{"formula": "Hf2Ta3C5", "sg": "R-3m", "case": "+0.5% uniaxial strain along [1-100]", "xc": "RPBE", "electronic DOS in a window of about ±0.2 eV centered on the Fermi energy [states/eV per atom]": 0.257, "elastic strain energy [meV per atom]": 0.427, "longitudinal stress in uniaxial tension (+) or compression (−) [GPa]": 2.292}
{"formula": "CrMoB₂", "sg": "I4₁md", "xc": "MACE-MPA-0 (machine-learned potential)", "formation energy per atom [eV/atom]": -0.5}
{"formula": "Ta₂LiNaO₆", "sg": "R3", "case": "+3% strain applied along the [11̄00] axis", "xc": "DFT (PBEsol)", "remark": "doubtful: the k-points may have missed a band edge, or a crossing of bands", "hole effective mass (harmonic mean over directions) [mₑ]": 3.785}
{"formula": "Bi₂ZrHfBr₂", "case": "2D sheet", "xc": "hybrid DFT (HSE06)", "calculated bandgap [eV]": 0.0}
{"formula": "GeCdSeTe", "sg": "P6̄m2", "xc": "SCAN", "remark": "doubtful: it includes the strain energy of another functional's geometry", "formation energy per atom [eV/atom]": -0.1}
{"formula": "NiMn₂CoFe₄", "sg": "R3m", "xc": "MACE-MPA-0 (machine-learned potential)", "G_H [GPa]": 70.86, "isotropic Young's modulus in the Voigt–Reuss–Hill (VRH) scheme [GPa]": 181.9, "C11 [GPa]": 290.4, "C12 [GPa]": 86.70, "C13 [GPa]": 41.41, "C33 [GPa]": 341.2}
{"formula": "CdI2-type magnesium chloride", "xc": "PBE+D3(BJ)", "softest optical mode frequency at q = 0 (negative if unstable) [cm-1]": 157.6, "average high-frequency dielectric constant": 2.894}
{"formula": "Sn₂GeTe₃", "sg": "P3̄m1", "case": "uniaxial [11̄00] strain of +2.4%, laterally clamped", "xc": "PET-OMat-S (machine-learned potential)", "elastic strain energy [meV per atom]": 3.553, "longitudinal stress in uniaxial tension (+) or compression (−) [GPa]": 1.519}
{"formula": "RbCl", "sg": "P63/mmc", "xc": "PET-MAD-S 1.6 (machine-learned potential)", "remark": "without LO-TO splitting", "highest Γ-point phonon frequency [cm-1]": 135, "expt.": "RbCl (Fm-3m): highest zone-centre phonon = 118 cm⁻¹ (film, far-infrared transmission)"}
{"formula": "InAuPd₂", "sg": "Fm3̄m", "case": "under 5 GPa pressure", "xc": "DFT (LDA)", "atomic volume [Å³/atom]": 16}
{"formula": "HfSi (hafnium monosilicide)", "sg": "Cmmm", "case": "same cell size and shape as TiSi", "xc": "DFT (PBEsol)", "incompressibility [GPa]": 265}
{"formula": "Zr₂CrN₃", "sg": "I4/mmm", "xc": "DFT (r2SCAN)", "magnetization M [μB/atom]": 0.5}
{"formula": "InNi₂Sb", "sg": "Pmma", "case": "+1% strain applied along the [001] axis", "xc": "DFT (PBE)", "atomic volume [Å³/atom]": 18}
{"formula": "SiC", "sg": "P3m1", "case": "+2.4% biaxial strain in the (10-10) plane", "xc": "LDA (VWN)", "calculated bandgap [eV]": 1.4, "expt.": "unstrained SiC (phase not stated): band gap = 3.26 eV"}
{"formula": "Ga₆NP₅", "sg": "C222", "case": "(001) biaxial strain, ε_∥ = +2.4%, ε_⊥ = 0", "xc": "PW91", "calculated minimum vertical band gap [eV]": 0.553}
{"formula": "InH₂F", "sg": "P4/mmm", "xc": "SevenNet-0 (machine-learned potential)", "formation energy per atom [eV/atom]": -0.6}
{"formula": "Ni₃PdSi₄", "sg": "Pm", "xc": "PET-OMat-S (machine-learned potential)", "incompressibility [GPa]": 158}
{"formula": "Rh3Pb2S2", "sg": "R-3m", "xc": "optB88-vdW", "formation energy per atom [eV/atom]": -0.5}
{"formula": "TiCu₄S₄", "sg": "I4̄2m", "case": "-1.5% isotropic strain within the (001) plane", "xc": "DFT (PBEsol)", "CBM effective mass [mₑ]": 0.78}
{"formula": "CHfSiO₆", "sg": "P1", "case": "+1% isotropic strain within the (100) plane", "xc": "PET-OMat-S+D3(BJ) (machine-learned potential)", "elastic strain energy [meV per atom]": 1.820, "mean biaxial stress (tension positive) [GPa]": 2.399}
{"formula": "SbAsNb₂O₈", "sg": "P1", "xc": "HSEsol", "calculated minimum vertical band gap [eV]": 3.024}
{"formula": "CuAgGeTe₃", "sg": "Cm", "xc": "revTPSS", "electronic DOS in a window of about ±0.2 eV centered on the Fermi energy [states/eV per atom]": 0.199}
{"formula": "SnFe₄Ti₂C", "sg": "P4/mmm", "case": "under 5 GPa pressure", "xc": "DFT (LDA)", "atomic volume [Å³/atom]": 11}
{"formula": "Sr2MgWO6", "sg": "I4/m", "case": "+0.5% uniaxial strain along [001]", "xc": "DFT (LDA)", "lattice parameter a [angstrom]": 5.489, "lattice parameter c [angstrom]": 7.942, "crystal density [g/cm3]": 6.654, "average distance from each atom to its closest neighbor [angstrom]": 2.055, "shortest center-to-vertex distance in the O coordination polyhedron [angstrom]": 1.912, "d_max from O to its first coordination shell [angstrom]": 2.048, "expt.": "unstrained Sr2MgWO6 (tetragonal perovskite, I4/m): a = 5.588 Å (298 K)"}
{"formula": "B11 AgTi", "xc": "DFT (PBEsol)", "lattice parameter a [angstrom]": 2.876, "lattice parameter c [angstrom]": 8.038, "crystal density [g/cm3]": 7.776, "average distance from each atom to its closest neighbor [angstrom]": 2.823, "shortest center-to-vertex distance in the Ti coordination polyhedron [angstrom]": 2.769, "d_max from Ti to its first coordination shell [angstrom]": 2.894, "expt.": "a = 2.903 Å"}
{"formula": "SnS (tin monosulfide)", "sg": "P6₃mc", "case": "same cell size and shape as PbS", "xc": "r²SCAN+rVV10", "softest optical mode frequency at q = 0 (negative if unstable) [cm-1]": 38.24}
{"formula": "ZnMgLi₄SiGeO₈", "sg": "Pm", "xc": "r²SCAN+D3(BJ)", "atomic volume [Å³/atom]": 10}
{"formula": "In2AsSb", "sg": "C222", "case": "-1.5% uniaxial strain along [100]", "xc": "PET-OMat-S (machine-learned potential)", "atomic volume [Å³/atom]": 26}
{"formula": "Ni₄SiGe₃", "sg": "Pm", "case": "-1% strain applied along the [001] axis", "xc": "PET-OMat-S (machine-learned potential)", "atomic volume [Å³/atom]": 13}
{"formula": "SnAl₂BaO₆", "sg": "P4/mmm", "xc": "DFT (PBE)", "lattice parameter a [angstrom]": 3.855, "lattice parameter c [angstrom]": 7.487, "crystal density [g/cm3]": 6.058, "average distance from each atom to its closest neighbor [angstrom]": 2.035}
{"formula": "ZrGeO₄ (zirconium germanate)", "sg": "P4̄m2", "xc": "DFT (PBEsol)", "calculated bandgap [eV]": 1.0}
{"formula": "AlGa₃N₄", "sg": "Pm", "case": "-1% isotropic strain within the (001) plane", "xc": "RPBE", "hole effective mass (harmonic mean over directions) [mₑ]": 0.564}